First-principles data

At the LDA level, HfTi5N6 (space group P2/m) (-2.4% biaxial strain in the (001) plane) shows a calculated band-gap energy of 0.00 eV. According to GGA-PBE, WTiCSi (space group R3m) has a calculated band-gap energy of 0.00 eV. According to LDA, hcp Lu has an average DOS within approximately ±0.2 eV of the Fermi level of 1.604 states/eV per atom and a mean Fermi speed of 3.326 10⁵ m/s. At the MACE-MPA-0 (machine-learned potential) level, HfGeSi2O8 (space group I-4m2) (remark: without LO-TO splitting) shows a highest Γ-point phonon frequency of 1053 cm⁻¹. According to PET-OMAD-S (machine-learned potential), TaWSi2 (space group R-3m) (remark: doubtful: it relaxed to a cell whose proportions differ from the given one's by over 8%) has a softest optical mode frequency at q = 0 (negative if unstable) of 112.4 cm⁻¹. According to GGA-PBE, an atomically thin sheet of Ga4TeSeS2 (remark: without LO-TO splitting) has a highest Γ-point phonon frequency of 319 cm⁻¹. According to MACE-MPA-0 (machine-learned potential), MgCdScGa3O8 (space group R3m) has a V/N of 11.7 Å³/atom. At the MACE-MPA-0 (machine-learned potential) level, Mg2TiGeO6 (space group R3) ((0001) plane strained biaxially by +1%) shows an energy relative to the unstrained structure of 2.549 meV per atom and a mean in-plane stress (negative in compression) of 3.888 GPa. According to HSE06@PBE, the barium lanthanum tantalum oxide Ba2LaTaO6 (space group R-3) ((0001) plane strained biaxially by +4.5%) has a calculated direct gap E_g,dir of 4.897 eV. According to rev-vdW-DF2, Cr2Fe2C (space group P4/mmm) (remark: doubtful: it includes the strain energy of another functional's geometry) has a formation enthalpy of 0.12 eV/atom. According to GGA-PBEsol, Pt2CoNi2Al5 intermetallic (space group C2/m) (uniaxial strain ∥ [010]: +0.8%) has an a-axis length of 12.61 Å, a lattice parameter b of 4.141 Å, a c of 5.114 Å, a crystallographic density D_x of 9.116 g/cc, an average nearest-neighbour interatomic distance of 2.479 Å and a shortest Al–X distance (X in the first shell) of 2.443 Å. At the GGA-PBE level, MgCd2STe2 (space group Imm2) ((100) plane strained biaxially by +3%) shows a distance from magnesium to the furthest atom in its first coordination sphere of 2.847 Å and an out-of-plane strain ε_⊥ for the (100) orientation of -2.358 %. According to PBE+D3(BJ), Al2PCl2Br (space group P2/m) has a shortest Cl–X distance (X in the first shell) of 2.119 Å and a distance from chlorine to the furthest atom in its first coordination sphere of 2.298 Å. At the GGA-PBEsol level, the manganese telluride MnTe (space group Fm-3m) (remark: not the ground state) shows a formation enthalpy of 0.06 eV/atom. Experiment gives MnTe (NiAs type, P63/mmc) a formation enthalpy of -111.3 kJ/mol. According to GGA-PBEsol, FePd (space group R-3m) (spins alternating (11-20) planes) has a total magnetic moment per atom of 0.00 μB/atom. When Fe0.5Pd0.5 (alloy, Fm-3m) is measured, the saturation moment per atom is 1.586 μB. According to GGA-PBE, Ga6P5As (space group Pmm2) ((100) plane strained biaxially by +0.8%) has a distance from phosphorus to the furthest atom in its first coordination sphere of 2.408 Å and an out-of-plane strain ε_⊥ for the (100) orientation of -0.380 %. At the GGA-PBE level, NbMn2Al intermetallic (space group Fm-3m) (spin polarisation off) shows an average DOS within approximately ±0.4 eV of the Fermi level of 1.331 states/eV per atom and an energy difference ΔE with respect to the ferromagnetically initialised state of 115.2 meV per Mn atom. At the GGA-PBEsol level, Mg2AgSn2 intermetallic (space group I4_1/amd) ((100) plane strained biaxially by +0.75%) (remark: doubtful) shows an energy relative to the unstrained structure of 0.876 meV per atom. At the MS2 level, rock-salt ZrN (space group Fm-3m) shows an average DOS within approximately ±0.2 eV of the Fermi level of 0.321 states/eV per atom and a mean Fermi speed of 10.49 10⁵ m/s. According to GGA-PBEsol, Cs2GeI6 (space group Fm-3m) (lattice fixed to that of Cs2SnI6) (remark: doubtful) has a polycrystalline shear modulus in the Voigt-Reuss-Hill approximation of 2.37 GPa, a modulus of elasticity (Hill average) of 6.43 GPa, an elastic tensor component C11 of 8.30 GPa, an elastic tensor component C12 of 7.17 GPa, an elastic tensor component C44 of 5.47 GPa and a VRH Poisson's ratio of 0.358. At the HSE06 level, SnSi2O6 (space group C2) (uniaxial strain ∥ [100]: +1.5%) shows a calculated direct gap E_g,dir of 5.449 eV. At the GLLB-SC level, Ge4SSe2Te (space group Pm) (uniaxial ε_[010] = +4.5%, ε_⊥ = 0) shows a calculated direct gap E_g,dir of 1.248 eV. At the r²SCAN level, an atomically thin sheet of thallium gallium sulfide TlGaS2 (remark: doubtful) shows a conduction band minimum below the vacuum level of 5.36 eV. According to r²SCAN, Ge2SeSO6 (space group Pm) (remark: doubtful: it includes the strain energy of another functional's geometry) has a formation enthalpy of -1.03 eV/atom. According to r²SCAN, a sheet of CuCl2 (+3% uniaxial strain in its plane, at right angles to a shortest lattice vector) (remark: doubtful) has a conduction band minimum below the vacuum level of 6.28 eV. At the r²SCAN level, the tin strontium titanium oxide SnSrTi2O6 (space group Amm2) (remark: without LO-TO splitting) shows a highest Γ-point phonon frequency of 729 cm⁻¹. According to GGA-PBE, SnGeSi2O8 (space group P1) ((001) plane strained biaxially by +3%) has an energy relative to the unstrained structure of 8.407 meV per atom and a mean in-plane stress (negative in compression) of 3.027 GPa. At the GGA-PBE level, Ru3PtPdNi (space group Pmm2) (on the lattice of Fe3PtPdNi) shows an average DOS within approximately ±0.2 eV of the Fermi level of 1.379 states/eV per atom. At the GGA-PBE level, the hafnium germanide Hf5Ge3 (space group P6_3/mcm) ((10-10) plane strained biaxially by -1.5%) shows a V/N of 18.9 Å³/atom. At the GGA-PBEsol level, the bismuth ruthenium iron oxide Bi2RuFeO6 (space group R3) (under biaxial strain of +3% in the (0001) plane, other dimensions fixed) shows a largest single-site spin moment (m_max) of 3.647 μB, an energy relative to the unstrained structure of 24.38 meV per atom and a mean in-plane stress (negative in compression) of 10.23 GPa. According to LAK, Cd3Bi2 intermetallic (space group Pn-3m) has a calculated band-gap energy of 0.00 eV. According to rev-vdW-DF2, the tungsten titanium molybdenum telluride WTiMo2Te8 (space group Cm) ((100) plane strained biaxially by +1%) has an average DOS within approximately ±0.4 eV of the Fermi level of 0.427 states/eV per atom, an energy relative to the unstrained structure of 1.730 meV per atom and a mean in-plane stress (negative in compression) of 1.204 GPa.